DFT results

crystal & symmetry & case & expt. & functional & remark & result \\
\hline
silicon carbide & P3m1, no. 156 & - & SiC (51-layer polytype, R3m): volume = 10.34 Å³/atom (diffraction) & LDA & - & mean atomic volume 10.3 A^3/atom \\
BaSrTi2O6 & Amm2 & +2.4% shear strain between [010] and [001] & BaSrTi2O6 (alloy, Pm-3m): smallest direct gap = 3.96 eV (film, optical transmittance) & r2SCAN & - & calculated E$_{g}$ (direct) 2.798 eV \\
WRuO$_{4}$ & P$\bar{4}$2$_{1}$m, no. 113 & - & - & PET-OMat-S (machine-learned potential) & - & frequency of the lowest Γ-point optical mode (negative values denote imaginary frequencies) 162.2 cm⁻¹ \\
PdNi$_{6}$In$_{5}$ & Imm2, no. 44 & - & - & PBEsol & - & heat of formation -0.17 eV atom⁻¹ \\
ordered Sn$_{0.5}$Si$_{0.5}$S$_{2}$ & P2, no. 3 & - & - & MACE-MPA-0 (machine-learned potential) & without LO-TO splitting & highest optical phonon frequency at Γ 453 cm⁻¹ \\
FeCoSi$_{4}$ & R$\bar{3}$m, no. 166 & -2.4% uniaxial strain along [1-100] & - & PBEsol & - & mean density of states in a window of roughly ±0.2 eV centred on E$_{F}$ 0.593 states/eV per atom; strain energy per atom 2.879 meV per atom; uniaxial tensile stress (negative in compression) -3.107 GPa \\
RbKTiCl6 & F-43m & -0.5% uniaxial strain along [001] & - & PBEsol & - & mass density 2.720 g/cm3; mean distance to the closest neighbouring atom 2.585 Å; d$_{min}$(Ti–first shell) 2.333 Å; longest Ti bond length in the first coordination shell 2.336 Å; average transverse strain 0.167 % \\
gallium antimonide & - & - & band gap = 0.81 eV (zincblende, 4 K) & LDA & doubtful: the gap is so narrow that the bands may be crossed or inverted & calculated E$_{g}$ (direct) 0.129 eV \\
AuAg$_{9}$In$_{2}$ & Cmmm, no. 65 & -1.6% uniaxial strain along [100] & - & PET-MAD-S 1.6 (machine-learned potential) & - & strain energy per atom 1.141 meV per atom; uniaxial tensile stress (negative in compression) -1.328 GPa \\
CdHgZnSe$_{3}$ & Cm, no. 8 & - & - & PET-OMAD-S (machine-learned potential) & - & heat of formation -0.47 eV atom⁻¹ \\
gallium telluride & - & two-dimensional crystal & - & PW91 & - & E$_{vac}$ − E$_{CBM}$ 3.95 eV \\
Sm$_{2}$Co$_{12}$Ni$_{9}$B$_{6}$ & Fm$\bar{3}$m, no. 225 & - & - & PBE & - & heat of formation -0.23 eV atom⁻¹ \\
Al$_{6}$C$_{5}$ & C2/m, no. 12 & on the lattice of Hf6C5 & - & PBEsol & - & mean distance to the closest neighbouring atom 2.019 Å; mean Al-site bond distance (CN = 5) 2.269 Å \\
Sn2Pb7Si & R3m & - & - & PBE & - & K$_{0}$ 29 GPa \\
D022 titanium trialuminide & - & - & - & PBE & - & mean density of states in a window of roughly ±0.2 eV centred on E$_{F}$ 0.446 states/eV per atom; average v$_{F}$ 4.546 10⁵ m/s \\
AgInSeS & I2$_{1}$2$_{1}$2$_{1}$, no. 24 & - & - & PBE & - & heat of formation -0.43 eV atom⁻¹ \\